Simulation summary

Calculations on tetragonal NbMoCr2N2 (P4mm) (biaxial ε∥ = -1%, (001) plane) with PBEsol yield a volume of 10.5 Å^3/atom. Calculations on 87R-SiC (R3m) (-0.75% axial strain in the [1-100] direction) with HSE06 yield a volume of 10.2 Å^3/atom. As measured, unstrained SiC (R3m) has a volume of 10.34 Å³/atom (diffraction). Calculations on orthorhombic TaTi3C2Si2 (Pmm2) with r2SCAN yield a volume of 13.8 Å^3/atom. With MACE-MPA-0 (machine-learned potential), we obtain for isoferroplatinum (FePt3) (+0.8% axial strain in the [111] direction) (remark: not the ground state) a volume of 15.0 Å^3/atom. As measured, unstrained FePt3 (Pm-3m) has a volume of 14.42 Å³/atom (diffraction). With PBEsol, we obtain for orthorhombic CaFeSi2 (Cmcm) (P = 2.5 GPa) a volume of 16.2 Å^3/atom. Calculations on cubic BiI (Pm-3m) with rev-vdW-DF2 yield a volume of 32.3 Å^3/atom. In experiments on BiI (C2/m), the volume is 39.31 Å³/atom (diffraction). Calculations on Pt2Al (Pmma) (-1% biaxial strain in the (100) plane) with PBEsol yield a volume of 14.3 Å^3/atom. Calculations on cubic K2TaBr6 (Fm-3m) with PBEsol yield a volume of 30.7 Å^3/atom. Calculations on monoclinic Pt3Si (biaxial ε∥ = -3%, (100) plane) with PBEsol yield a volume of 14.3 Å^3/atom. With PET-OMat-S (machine-learned potential), we obtain for CoRu5 (Amm2) a volume of 13.3 Å^3/atom. Calculations on cubic Cs6TeSO8F2 (F-43m) with r2SCAN yield a volume of 24.8 Å^3/atom. Calculations on R-Nb2O5 (C2/m) (+1.2% uniaxial strain along [001]) with LDA yield a volume of 14.1 Å^3/atom. Measurements on unstrained Nb2O5 (C2/m) find a volume of 14.64 Å³/atom (diffraction). With HSE06+D3(BJ), we obtain for trigonal In6Te2Se3S (P3m1) a volume of 29.4 Å^3/atom. Calculations on tetragonal CdHg2ZnTe4 (I-4) (biaxial ε∥ = -1.6%, (001) plane) with Stillinger-Weber (force field) yield a volume of 31.9 Å^3/atom. Calculations on hexagonal Y2HfCu6 (P6/mmm) with PBEsol yield a volume of 16.4 Å^3/atom. Calculations on tetragonal MgV2O4 (I41/amd) (P = 2.5 GPa) with SevenNet-0 (machine-learned potential) (remark: doubtful) yield a volume of 11.0 Å^3/atom. When MgV2O4 (Fd-3m) at ambient pressure is measured, the volume is 10.66 Å³/atom (diffraction). With Stillinger-Weber (force field), we obtain for CdZn5S6 (R3) (+4.5% uniaxial strain along [11-20]) a volume of 20.9 Å^3/atom. Calculations on trigonal Y2Pt3PdAl2 (P3m1) with PBEsol yield a volume of 18.2 Å^3/atom. Calculations on monoclinic Rb2LaYO4 (P2/m) with HSE06 yield a volume of 18.4 Å^3/atom. Calculations on orthorhombic Cs2ZnClI3 (Immm) with PET-OMat-S (machine-learned potential) yield a volume of 43.0 Å^3/atom. With HSE12s, we obtain for Sn3GaN (Cmcm) a volume of 20.9 Å^3/atom. Calculations on monoclinic Ge6S5 (C2/m) with PBEsol yield a volume of 19.0 Å^3/atom. With SevenNet-l3i5 (machine-learned potential), we obtain for ScNbO4 (Cmmm) a volume of 12.3 Å^3/atom. Calculations on rhombohedral Mg3La2O6 (R3m) with LDA yield a volume of 15.0 Å^3/atom.